Calculated properties

formula, symmetry, case, method, remark, top zone-centre optical mode [cm⁻¹], expt.
Sn3SiC4, P-43m, -, PBE+D3, without LO-TO splitting, 672, -
Al2BiLa3O9, "P4/mmm, tetragonal", -, MACE-MPA-0 (machine-learned potential), without LO-TO splitting, 802, -
Fe9CoPd2, P4/mmm, -, EAM (force field), without LO-TO splitting, 308, -
w-BN, -, "(0001) plane strained biaxially by +1.5%, remaining dimensions unchanged", PBE, without LO-TO splitting, 1091, "unstrained BN (hexagonal layered (h-BN), P63/mmc): highest zone-centre phonon 1365 cm⁻¹ (powder, Raman spectroscopy)"
ordered Hf0.5Ti0.5S2, "P-4m2, tetragonal", -, MACE-MPA-0 (machine-learned potential), without LO-TO splitting, 329, -
zinc-blende InP, F-43m, -1% uniaxial strain along [110], Vashishta (force field), without LO-TO splitting, 324, "InP (F-43m): highest zone-centre phonon 304 cm⁻¹ (at room temperature, by Raman scattering, on a single crystal)"
Mo2W, "P-3m1, trigonal", +0.5% (0001) biaxial strain, EAM (force field), without LO-TO splitting, 251, -
ordered Mg0.5Zn0.5Se, "P3m1, trigonal", uniaxial strain ε = +2.25% along [0001], PBEsol, without LO-TO splitting, 285, -
WC-type NbN, -, uniaxial strain ε = -0.5% along [0001], MACE-MPA-0 (machine-learned potential), without LO-TO splitting, 550, -
ordered NaBeAs0.5Sb0.5, "P-6m2, hexagonal", -, LDA, doubtful; without LO-TO splitting, 660, -
RuCuAl12, Amm2, -, PET-OMat-S (machine-learned potential), without LO-TO splitting, 415, -
NiPtW2, "Pmmm, orthorhombic", +0.5% (001) biaxial strain, PET-OMat-S (machine-learned potential), without LO-TO splitting, 213, -
ordered HfGe0.5Si0.5O4, "Cmmm, orthorhombic", -, MACE-MPA-0 (machine-learned potential), without LO-TO splitting, 802, -
wurtzite CdS, P63mc, +1.2% biaxial strain in the (11-20) plane, PBEsol, without LO-TO splitting, 291, "CdS (F-43m): highest zone-centre phonon 246 cm⁻¹ (film, 4.1 nm, 100 K, in situ resonant Raman)"
MoW2Si6, "C222, orthorhombic", +1% (001) biaxial strain, PBE, without LO-TO splitting, 411, -
ordered AlP0.5As0.5, "R3m, rhombohedral", +2.4% (0001) biaxial strain, GFN1-xTB (tight binding), without LO-TO splitting, 386, -
2H-Au, -, -0.8% (11-20) biaxial strain, EAM (force field), without LO-TO splitting, 134, -
ordered Mg0.75Zn0.25S, "Cm, monoclinic", -, PBE, without LO-TO splitting, 351, -
WO3, "Pm-3m, cubic", -1% (110) biaxial strain, PBEsol, without LO-TO splitting, 635, -
ordered Cd0.5Zn0.5S0.75Se0.25, "Cm, monoclinic", -, SevenNet-l3i5 (machine-learned potential), without LO-TO splitting, 293, -
hexagonal Li3P, -, "(11-20) plane strained biaxially by +1%, remaining dimensions unchanged", PBEsol, without LO-TO splitting, 475, -
CoRuSi4, "R-3m, rhombohedral", -, MACE-MPA-0 (machine-learned potential), doubtful: it relaxed to a cell whose proportions differ from the given one's by over 8%; without LO-TO splitting, 334, -
SrPbTi2O6, I4mm, -, MACE-MPA-0 (machine-learned potential), without LO-TO splitting, 793, -
ZrTe2, -, "2D form, under an in-plane biaxial strain of -1.5%", PET-OMAD-S (machine-learned potential), without LO-TO splitting, 230, -